DFT results

## Cu2V2O7 (space group C2/m), +3.38% shear strain between [100] and [010]
PBE+U results
highest spin moment of any atom: 0.660 Bohr magnetons
expt.: unstrained Cu2V2O7 (Fdd2): ordered moment = 0.84 μB (for Cu, 5 K, neutron powder diffraction)

## cubic LaCoO$_{3}$
PBE results
remark: doubtful
highest spin moment of any atom: 1.279 Bohr magnetons

## Mn$_{2}$SeTe (space group P$\bar{6}$m2, no. 187), (11$\bar{2}$0) in-plane biaxial strain of +1%, no out-of-plane cell relaxation
BLYP results
highest spin moment of any atom: 3.960 Bohr magnetons

## SrCaFe$_{2}$O$_{6}$ (space group P4/mmm, no. 123)
PBE results
highest spin moment of any atom: 2.871 Bohr magnetons

## HgCr$_{2}$S$_{4}$ (space group Fd$\bar{3}$m, no. 227), -3% axial strain in the [110] direction
HSE06 results
highest spin moment of any atom: 3.044 Bohr magnetons
expt.: HgCr2S4 (Fd-3m): ordered moment = 2.7 μB (for Cr, give or take 0.1, at 1.5 K, by neutron diffraction, on a powder)

## MnS (space group P6$_{3}$/mmc, no. 194), at a pressure of 3 GPa
r²SCAN+rVV10 results
highest spin moment of any atom: 4.126 Bohr magnetons
expt.: MnS (α, Fm-3m) at ambient pressure: ordered moment = 5 μB (for Mn, low temperature, neutron diffraction)

## KCoGaF6 (space group Imma)
PBE+U results
highest spin moment of any atom: 2.790 Bohr magnetons

## LiMnNbO$_{4}$ (space group P4$_{3}$22, no. 95)
revPBE results
highest spin moment of any atom: 4.056 Bohr magnetons

## Y3Ni13C2 (space group P6/mmm)
PBE results
highest spin moment of any atom: 0.350 Bohr magnetons

## MnSb$_{2}$F$_{12}$, two-dimensional (2D) nanosheet, uniaxial ΔL/L$_{0}$ = +1.5% along the in-plane direction orthogonal to a shortest lattice vector
r2SCAN results
highest spin moment of any atom: 4.261 Bohr magnetons
energy relative to the unstrained structure: 0.354 meV atom⁻¹
uniaxial stress as force per unit width (positive for tension): 0.452 N/m

## KFeSe$_{2}$ (space group C2/c, no. 15)
LDA results
highest spin moment of any atom: 2.862 Bohr magnetons
expt.: ordered moment = 3 μB (powder, for Fe, neutron diffraction)

## NaLa2FeO6 (space group R-3)
r2SCAN results
highest spin moment of any atom: 2.576 Bohr magnetons

## CdCl2-type CoCl$_{2}$, -0.8% axial strain in the [11$\bar{2}$0] direction
B3LYP results
highest spin moment of any atom: 2.644 Bohr magnetons
expt.: unstrained CoCl2 (rhombohedral, R-3m): ordered moment = 3.1 μB (for Co, neutron diffraction)

## ZrVSe4 (space group Pc), -2.4% biaxial strain in the (001) plane
HSE06 results
highest spin moment of any atom: 1.596 Bohr magnetons

## MnNiCl2I2 (space group Cm), +0.8% uniaxial strain along [001]
LDA results
highest spin moment of any atom: 4.358 Bohr magnetons
energy relative to the unstrained structure: 0.290 meV atom⁻¹
uniaxial stress (+ tensile, − compressive): 0.483 GPa

## K$_{2}$NiGaAs$_{2}$ (space group Cmce, no. 64)
PBE results
highest spin moment of any atom: 0.000 Bohr magnetons

## MoWO$_{5}$ (space group Amm2, no. 38)
PBE results
remark: doubtful
highest spin moment of any atom: 0.394 Bohr magnetons

## Li$_{3}$Cr$_{3}$VO$_{8}$ (space group C2/m, no. 12)
r2SCAN results
highest spin moment of any atom: 2.840 Bohr magnetons

## Ni6PbO8 (space group I4/m)
PBE+U results
highest spin moment of any atom: 1.740 Bohr magnetons

## CoZnO$_{2}$ (space group P1, no. 1)
HSE06 results
highest spin moment of any atom: 2.489 Bohr magnetons

## Co$_{2}$ZnNb$_{2}$O$_{8}$ (space group C2/c, no. 15)
PBE+U results
highest spin moment of any atom: 2.680 Bohr magnetons

## CdCoSe2 (space group Cm)
rev-vdW-DF2+U results
highest spin moment of any atom: 2.529 Bohr magnetons

## NaFeTi$_{3}$O$_{8}$ (space group Cm, no. 8)
r2SCAN results
highest spin moment of any atom: 4.050 Bohr magnetons

## CaMnN$_{2}$ (space group P6$_{3}$/mmc, no. 194), spins antiparallel between neighbouring (0001) planes
PBEsol results
highest spin moment of any atom: 2.597 Bohr magnetons